hybrid DFT (HSE06) gives SnPb₂O₆ (C2/m) a V/N of 14 Å3/atom.

optPBE-vdW gives RuIr2Zn6Pd3 (Cmmm) a V/N of 14 Å3/atom.

PET-MAD-S 1.6 (machine-learned potential) predicts that silicon-III (at 3 GPa) has a V/N of 18 Å3/atom. Measurements on Si (Ia-3) at ambient pressure find a volume of 18.26 Å³/atom (diffraction).

DFT (PBEsol) predicts that YZrZn₂ (Amm2) has a V/N of 20 Å3/atom.

rVV10 predicts that Ca₂Rh₃Li (R3̄m) has a V/N of 18 Å3/atom.

PET-OMAD-S+D3(BJ) (machine-learned potential) gives Na₃InI₂Cl₄ (P1̄) (+3% biaxial strain in the (001) plane) a V/N of 28 Å3/atom.

MACE-MPA-0 (machine-learned potential) predicts that Na2SnTeO6 (R3) (+1% uniaxial strain along [0001]) has a V/N of 14 Å3/atom. Measurements on unstrained Na2SnTeO6 (P21/c) find a volume of 11.35 Å³/atom (diffraction).

DFT (r2SCAN) gives La₂FeAlO₆ (I4/m) (+1.5% biaxial strain in the (001) plane) (remark: not the ground state) a V/N of 12 Å3/atom.

DFT (LDA) predicts that BaCaIr₂Ge₆ (Amm2) (at 12 GPa) has a V/N of 18 Å3/atom.

DFT (PBEsol) predicts that LaTaAsO (P4/nmm) has a V/N of 19 Å3/atom.

DFT (LDA) predicts that KBrF2 (C2/m) has a V/N of 22 Å3/atom.

DFT (r2SCAN) gives cesium hexachloroniobate(V) (R3̄) (at 8 GPa) a V/N of 23 Å3/atom.

MEAM (force field) predicts that Mn2FeNi (Pmm2) (at 4 GPa) has a V/N of 12 Å3/atom.

DFT (PBEsol) gives cubic spinel cadmium indate (+2% biaxial strain in the (110) plane) a V/N of 14 Å3/atom. Measurements on unstrained CdIn2O4 (Fd-3m) find a volume of 13.75 Å³/atom (diffraction).

DFT (PBEsol) gives Cr₄Te₅Se₃ (R3) a V/N of 21 Å3/atom.

PET-OMAD-S (machine-learned potential) predicts that Cu2SnS3 (Imm2) (at 12 GPa) has a V/N of 17 Å3/atom. Experimentally, Cu2SnS3 (Cc) at ambient pressure has a volume of 20.06 Å³/atom (293 K, diffraction).